Calculated properties

Pb2ScSbO6 [P4/mmm] was studied in r2SCAN+rVV10, where its bulk modulus equals 165 GPa.

Within DFT-PBEsol, Li2NiIn [F-43m] is found to have a bulk modulus of 64 GPa.

chromium diboride (CrB2) [P6_3/mmc] was studied in r2SCAN+rVV10, where its bulk modulus equals 301 GPa. In experiments on CrB2 (P6/mmm), the bulk modulus is 228 GPa.

Within PET-OMAD-S (machine-learned potential), Ga4AgAu [Pmn2_1] (remark: doubtful: it relaxed to a cell whose proportions differ from the given one's by over 8%) is found to have a bulk modulus of 75 GPa.

Within PET-OMAD-S (machine-learned potential), W3V [Cmmm] is found to have a bulk modulus of 264 GPa.

MnPdCo [P-3m1] was studied in MACE-MPA-0 (machine-learned potential) (remark: not the ground state), where its bulk modulus equals 118 GPa.

Within SevenNet-l3i5 (machine-learned potential), Rb2Hf2O5 [P4/mmm] is found to have a bulk modulus of 90 GPa.

TiZr2SiO8 [Cmmm] was studied in DFT-r2SCAN, where its bulk modulus equals 240 GPa.

FeTiSc2O6 [Amm2] was studied in MACE-MPA-0 (machine-learned potential), where its bulk modulus equals 96 GPa.

Zn2Hg2S3Se [P3m1] was studied in Stillinger-Weber (force field), where its bulk modulus equals 77 GPa.

ScGaCu2O4 [P-3m1] was studied in DFT-PBEsol, where its bulk modulus equals 154 GPa.

Within rigid-ion Morse (force field), TiZrCo2O6 [R3] is found to have a bulk modulus of 146 GPa.

Within DFT-PBEsol, Zn2SSe [P-4m2] is found to have a bulk modulus of 71 GPa.

Within DFT-PBE, cubic molybdenum monocarbide is found to have a bulk modulus of 335 GPa.

CuPt-ordered In2PAs was studied in PET-OMat-S+D3(BJ) (machine-learned potential), where its bulk modulus equals 59 GPa.

Ga2AlN3 [P-3m1] (on the lattice of Sc2AlN3) was studied in PET-OMat-S (machine-learned potential), where its bulk modulus equals 123 GPa.